Computed values

GePbCSn in P3m1, No. 156; LDA; energy of formation 0.8 eV per atom
ordered In0.5Al0.5P in P-4m2, No. 115; PBE; elastic constant C33 103.5 GPa; elastic constant C44 49.57 GPa; Poisson's ratio (Hill average) 0.272; Vickers hardness (empirical estimate) 5.786 GPa; longitudinal speed of sound in a polycrystal 5.820 km/s; transverse speed of sound in a polycrystal 3.257 km/s
Y3Si6N11 in P4bm, No. 100, -2% uniaxial strain parallel to [001]; PBE; mean transverse strain 0.288 %
CuAu-ordered In0.5Ga0.5P in P-4m2, No. 115, +3% (001) biaxial strain; PBE; lowest optical phonon at the zone centre (negative if imaginary) 82.25 cm⁻¹
Ti2VHfO8 in Cmmm, No. 65, +1.6% uniaxial strain parallel to [100]; r²SCAN+rVV10 (remark: doubtful); density of states within about 0.4 eV of the Fermi level 0.230 states/eV per atom; spin polarisation near the Fermi level 99.58 %
AuK5O2I2 in Pbam, No. 55, pressurized to 1 GPa; PBEsol; calculated smallest direct gap 2.228 eV
ordered Sc1.5In0.5BN3 in C2, No. 5; HSE06; calculated band gap 1.6 eV
ScLaSi2O7 in C2, No. 5, pressurized to 4 GPa; PBE; mean electron mass 2.36 electron masses
Ir2Au2Ga3Al3 in Pm; LDA; lattice constant a 5.182 Å; lattice constant b 4.229 Å; lattice constant c 7.349 Å; density 11.02 g/cm³; mean distance to the nearest neighbour 2.509 Å; β of the conventional cell 91.60 °
WSSe, atomically thin sheet; PBEsol; mean in-plane Young's modulus of the sheet 137.0 N/m
Co3Ba4F14 in P-62m, No. 189; PBE+U; volume 16 Å³ per atom
Al2BiScO6 in R3, No. 146, +2% (0001) biaxial strain; r2SCAN; calculated band gap 3.4 eV
Nb3Ru2N5 in R-3m, No. 166; r2SCAN; volume 10 Å³ per atom
CsSrCl3 (cesium strontium chloride) in Cm, No. 8, +1.5% uniaxial strain parallel to [100]; PET-OMAD-S+D3(BJ) (machine-learned potential); volume 34 Å³ per atom
GaF3 in R-3c; rSCAN; mean electron mass 0.50 electron masses
Mn3IrN in P-4m2; PBE; lattice constant a 3.865 Å; lattice constant c 3.858 Å; density 10.69 g/cm³; mean distance to the nearest neighbour 2.076 Å; shortest distance from Mn to its first shell of neighbours 1.929 Å; longest distance from Mn to its first shell of neighbours 1.936 Å
Ag3Cu2NiSn2 in Pmm2, -1.5% biaxial strain in the (001) plane; r2SCAN; calculated band gap 0.0 eV
NiMoSi in F-43m, No. 216; MACE-MPA-0 (machine-learned potential); longitudinal speed of sound in a polycrystal 6.130 km/s; transverse speed of sound in a polycrystal 2.647 km/s; elastic Debye temperature 364.4 K
Sc3AlO6 in R3; PBEsol; mean electron mass 2.33 electron masses
NbAs in Fm-3m; PET-MAD-S 1.6 (machine-learned potential); volume 18 Å³ per atom [experiment: NbAs (I41md): volume 17.39 Å³/atom (diffraction)]
Rb2Te (rubidium telluride) in P63/mmc, No. 194, pressurized to 6 GPa; vdW-DF-cx; mean electron mass 0.27 electron masses
B2 RuTi in Pm-3m, No. 221, pressurized to 5 GPa; PBEsol; volume 14 Å³ per atom [experiment: RuTi (Pm-3m) at ambient pressure: volume 14.42 Å³/atom (diffraction)]
ordered Ta0.5Nb0.5S2, atomically thin sheet; rSCAN; work function 6.2 eV
Ti2ScKO6 in Amm2, No. 38; r2SCAN; hole mass (harmonic mean over directions) 1.602 m_e